Computed values

DFT (PBEsol) gives CdSiN2 [I-42d, tetragonal] (at 15 GPa) a lowest ω_opt(Γ) (< 0 if imaginary) of 128.7 1/cm, a mean electronic dielectric constant ε_∞ of 5.602, an isotropically averaged refractive index n(λ → ∞) of 2.367 and a signed birefringence (n_ε − n_ω) of -0.065.

DFT (PBEsol) gives Sc6As2PSe3 [C2/m, monoclinic] (+2.4% uniaxial strain along [100], other dimensions held) a lowest ω_opt(Γ) (< 0 if imaginary) of 91.46 1/cm.

DFT (PBEsol) predicts that Ag2InBO4 [I-4, tetragonal] has a lowest ω_opt(Γ) (< 0 if imaginary) of 14.77 1/cm.

PET-OMat-S (machine-learned potential) predicts that ordered MgSe0.25Te0.75 [R3m, rhombohedral] has a lowest ω_opt(Γ) (< 0 if imaginary) of 28.79 1/cm.

r2SCAN meta-GGA gives AcSCl [F-43m, cubic] (+0.5% biaxial strain in the (111) plane) a lowest ω_opt(Γ) (< 0 if imaginary) of 149.1 1/cm, a mean electronic dielectric constant ε_∞ of 4.318, an isotropically averaged refractive index n(λ → ∞) of 2.078 and a signed birefringence (n_ε − n_ω) of 0.001.

PET-OMAD-S (machine-learned potential) predicts that Ga2AlBSb4 [I-42m, tetragonal] has a lowest ω_opt(Γ) (< 0 if imaginary) of 65.21 1/cm, an average lattice thermal conductivity at 300 K of 26.53 W/m-K, a lattice thermal conductivity perpendicular to the c axis at 300 K of 27.96 W/m-K, a c-axis component of the lattice thermal conductivity tensor at 300 K of 23.66 W/m-K and an isotropic average of the lattice thermal conductivity tensor at 300 K in the absence of isotopic disorder of 26.98 W/m-K.

MACE-MPA-0 (machine-learned potential) predicts that Ti3C2N [P-3m1, trigonal] (on the lattice of Zr3C2N) has a lowest ω_opt(Γ) (< 0 if imaginary) of -166.8 1/cm.

DFT (PBEsol) predicts that ZnAs [Pbca, orthorhombic] (-2.4% uniaxial strain along [010]) has a lowest ω_opt(Γ) (< 0 if imaginary) of 48.30 1/cm, an average lattice thermal conductivity at 300 K of 2.702 W/m-K and an isotropic average of the lattice thermal conductivity tensor at 300 K in the absence of isotopic disorder of 2.713 W/m-K. Measurements on unstrained ZnAs (Pbca) find a thermal conductivity of 2 W/(m K) (295 K, total conductivity measured at 2-400 K).

r2SCAN+D3(BJ) predicts that SiN2 [Pa-3] (+2% uniaxial strain along [111], other dimensions held) has a lowest ω_opt(Γ) (< 0 if imaginary) of 414.7 1/cm, a mean electronic dielectric constant ε_∞ of 5.238, an isotropically averaged refractive index n(λ → ∞) of 2.289 and a signed birefringence (n_ε − n_ω) of 0.026.

MACE-MPA-0 (machine-learned potential) gives IrGa [P6_3/mmc, hexagonal] a lowest ω_opt(Γ) (< 0 if imaginary) of 94.28 1/cm.

DFT (PBEsol) gives ZrAu5P [P4/mmm] a lowest ω_opt(Γ) (< 0 if imaginary) of 23.83 1/cm.

r2SCAN meta-GGA predicts that Zr2PdAu3 [P4mm] has a lowest ω_opt(Γ) (< 0 if imaginary) of 63.07 1/cm.

r2SCAN meta-GGA gives ZnIn2GeN4 [I-42m] a lowest ω_opt(Γ) (< 0 if imaginary) of 140.7 1/cm.

DFT (PBEsol) gives Ga2AlBP4 [R3m] a lowest ω_opt(Γ) (< 0 if imaginary) of 68.12 1/cm.

r2SCAN meta-GGA predicts that Al3Cu2 [I4/mmm] (at 4 GPa) has a lowest ω_opt(Γ) (< 0 if imaginary) of 116.9 1/cm.

r2SCAN meta-GGA gives BaRh2GeAs [I4mm, tetragonal] (+3% biaxial strain in the (001) plane, other dimensions held) a lowest ω_opt(Γ) (< 0 if imaginary) of 66.26 1/cm.